* Ba2InGaO5 [Cm, #8], +1% biaxial strain in the (001) plane, other dimensions held: mBJ computed smallest direct gap 3.852 eV
* NaSbS2 [C2/m], +3% biaxial strain in the (001) plane: HSE06@PBE computed smallest direct gap 0.869 eV; vs experimental value: NaSbS2 (alloy, Fm-3m): smallest direct gap 2.0 eV (film, optical absorption)
* Ca2B2SiO7 [P-42_1m, #113], +2% uniaxial strain along [100]: GW (G₀W₀@PBEsol) computed smallest direct gap 8.332 eV
* K2Ga3 [I4/mmm, #139]: evGW0@r²SCAN computed smallest direct gap 0.863 eV
* Sn2SeTe [Pmn21], +1.6% uniaxial strain along [100]: DFT-r2SCAN computed smallest direct gap 0.903 eV
* LuTaS4 [P2/m]: r²SCAN+D3(BJ)+SOC computed smallest direct gap 0.410 eV
* AlHf2NbO8 [I-4m2, #119], -2.4% biaxial strain in the (001) plane, other dimensions held: DD-RSH-CAM computed smallest direct gap 5.285 eV, median energy of the optical transitions 11.61 eV
* C5H5ClIAs [P21/m]: PBEsol+D3(BJ) computed smallest direct gap 2.399 eV
* C4H6N4O3S2 [P-1, #2]: HSEsol computed smallest direct gap 4.465 eV
* tetragonal Zn2TiO4, -1.5% biaxial strain in the (001) plane: DFT-r2SCAN computed smallest direct gap 2.702 eV; vs experimental value: unstrained Zn2TiO4 (cubic inverse spinel, Fd-3m): optical gap 3.44 eV (direct Tauc plot, phase assigned within multiphase powder, diffuse reflectance Tauc plot)
* Ag2HgSiSeTe3 [Cm, #8]: DFT-HSE06 computed smallest direct gap 0.871 eV, hole mass (harmonic mean over directions) 0.236 m_e
* ordered SnS1.5Se0.5 [C2/m, #12], +1% biaxial strain in the (001) plane: HSE06+D3(BJ) computed smallest direct gap 1.647 eV
* Cs2HfO3 [Cmcm, #63]: DFT-HSE06 computed smallest direct gap 5.477 eV
* CuGa4AlTe8 [P-42m, #111]: DFT-HSE06 computed smallest direct gap 1.123 eV, median energy of the optical transitions 4.750 eV
* KAuCdSe2 [P2/c]: mBEEF computed smallest direct gap 2.686 eV
* CsKGe2As2 [P3m1]: HSEsol computed smallest direct gap 0.627 eV, hole mass (harmonic mean over directions) 0.261 m_e
* MgZn4Se2Te3 [R3m, #160], +2% uniaxial strain along [11-20]: DFT-HSE06 computed smallest direct gap 1.523 eV
* SeS [P1, #1]: PBEsol+D3(BJ) computed smallest direct gap 1.940 eV
* Ba3ZnO4 [Amm2, #38]: DFT (LDA) computed smallest direct gap 1.663 eV
* W3S2Se4 [P3m1, #156], +1.5% uniaxial strain along [11-20]: DFT (LDA) computed smallest direct gap 0.738 eV
* C3H12GaN [R3m]: HSE06+D3 computed smallest direct gap 7.011 eV
* C6H14Cl2N2O2Zn [P-1], at 6 GPa: HSE06+D3(BJ) computed smallest direct gap 5.495 eV
* C8H32N4O16P4 [I-4, #82], at 1 GPa: DD-r²SCANH computed smallest direct gap 10.20 eV
* Rb2AgYF6 [Fm-3m, #225], on the lattice of Rb2KYF6: B3LYP computed smallest direct gap 5.430 eV, median energy of the optical transitions 15.83 eV
* K2O [P42/mnm]: DFT-HSE06 computed smallest direct gap 1.877 eV
* Sc3InAl2N6 [Amm2]: DSH computed smallest direct gap 2.128 eV
* KInO2 [R-3m, #166]: ωB97X computed smallest direct gap 6.804 eV
* ZrW2S8 [P-3m1, #164]: HSE06+D3(BJ) computed smallest direct gap 1.275 eV
* ZrSi5C6 [P-4m2, #115]: MN12-SX computed smallest direct gap 1.685 eV
* La2ScInO6 [P2_1/c, #14], at 3 GPa: DFT-PBEsol computed smallest direct gap 3.816 eV
* Ge2PN3 [P2_1, #4]: evGW0@r²SCAN computed smallest direct gap 2.444 eV, median energy of the optical transitions 5.811 eV
* Sn2Pt2S3Se5 [Pm]: DFT-HSE06 computed smallest direct gap 1.033 eV, median energy of the optical transitions 3.806 eV